Computed values

RbK₂ReO₄ [I4̄] / SevenNet-0 (machine-learned potential) (remark: without LO-TO splitting) / highest phonon wavenumber at q = 0 (without LO–TO splitting): 756 cm⁻¹
CaWO₄ [I4₁/a], -0.75% biaxial strain in the (001) plane / DFT (LDA) / mean atomic volume: 12.1 A^3/atom [observed: unstrained CaWO4 (I41/a): volume 13.04 Å³/atom (298 K, diffraction)]
Be₂SnGeP₄ [I4̄] / DFT-HSE06 / calculated minimum vertical band gap: 1.873 eV
Cs₂TiF₄Cl₂ [C2/m], +0.8% biaxial strain in the (001) plane / DSH / calculated band-gap energy: 8.14 eV
LaCu₃ [R3̄m] / DFT-PBEsol / ρ × λ (directional average): 11.91 10⁻¹⁶ Ω m² / in-plane ρλ product: 9.793 10⁻¹⁶ Ω m² / ρλ along the c-axis: 20.98 10⁻¹⁶ Ω m² / Poisson's ratio (Voigt–Reuss–Hill average): 0.342 / longitudinal wave velocity of the polycrystalline aggregate: 4.085 km s⁻¹ / v_t (polycrystal): 2.000 km s⁻¹
ilmenite-type CaPbO3 [R-3] / DFT-PBEsol / VRH shear modulus G: 45.95 GPa / Hill-averaged Young's modulus: 121.4 GPa / second-order elastic constant C11: 200.5 GPa / second-order elastic constant C12: 108.8 GPa / second-order elastic constant C13: 71.39 GPa
Nb₂Fe₃Co [R3̄m] / WC / average DOS within approximately ±0.2 eV of the Fermi level: 1.223 states/eV per atom / DOS spin polarization near E_F: 12.27 % / highest spin moment of any atom: 1.000 μB
W₂Mo₄RuRh [Pmmm] / DFT-PBEsol (remark: without LO-TO splitting) / highest phonon wavenumber at q = 0 (without LO–TO splitting): 275 cm⁻¹